Simulation summary

We ran MACE-MPA-0 (machine-learned potential) on Zr5CN4 (space group P-6m2, No. 187) and found that its elastic constant C44 is 30.95 GPa and its Poisson's ratio (Hill average) is 0.343. When ordered In0.4Ga0.6N (space group I-4m2, No. 119) is calculated with BEEF-vdW, the hole mass (harmonic mean over directions) is 0.148 m_e. When Na2ZnSnSeTe3 (space group Cm, No. 8) is calculated with PBEsol, the lowest optical phonon at the zone centre (negative if imaginary) is 32.55 cm⁻¹. We ran HSE06 on cubic CaZrF6 and found that its formation energy is -4.0 eV/atom. When BSi2P (space group I-42d, No. 122) is calculated with PBEsol, the shear modulus (Hill average) is 96.18 GPa, the Young's modulus (Hill average) is 229.1 GPa, the elastic constant C11 is 221.6 GPa, the elastic constant C12 is 75.56 GPa, the elastic constant C13 is 74.79 GPa and the elastic constant C33 is 219.5 GPa. We ran PBEsol on ordered FrRbAg2Te0.5Se1.5 (space group Cm, No. 8) and found that its volume is 32 Å³/atom. When Ir2CuAl6 (space group P-3m1, No. 164) is calculated with PET-OMAD-S (machine-learned potential), the formation energy is -0.5 eV/atom. We ran HSE06 on K2AlH5 (space group P4/mmm, No. 123) and found that its lattice constant a is 5.849 Å, its lattice constant c is 3.629 Å, its density is 1.474 g/cm³ and its mean distance to the nearest neighbour is 2.003 Å. When CsNaHgSe2 (space group I-4m2, No. 119) is calculated with LAK, the formation energy is -0.9 eV/atom. When Mg2Sn2P3As (space group C2) is calculated with PBEsol, the lowest optical phonon at the zone centre (negative if imaginary) is 73.02 cm⁻¹. We ran EAM (force field) on Ti4Pt3Cu (space group Pmmm, No. 47) and found that its volume is 16 Å³/atom. When TiS (space group P-6m2) (+2.25% shear strain between [1-100] and [0001]) is calculated with MACE-MPA-0 (machine-learned potential), the lowest optical phonon at the zone centre (negative if imaginary) is 272.9 cm⁻¹. We ran PET-OMat-S+D3(BJ) (machine-learned potential) on W2SnS3Se3 (space group Cm, No. 8) and found that its volume is 21 Å³/atom. When unstrained SiC (3-layer polytype, F-43m) is measured, the highest zone-centre phonon is 795 cm⁻¹ (Raman). We ran r2SCAN on 2H-SiC (+1.6% isotropic strain within the (11-20) plane) (remark: without LO-TO splitting) and found that its highest zone-center phonon is 814 cm-1. We ran LDA on CaTa2O6 (space group P4/mmm, No. 123) (remark: doubtful) and found that its hole mass (harmonic mean over directions) is 1.437 m_e. We ran r2SCAN on Pb2ZnSnTe4 (space group R3m, No. 160) and found that its formation energy is -0.4 eV/atom.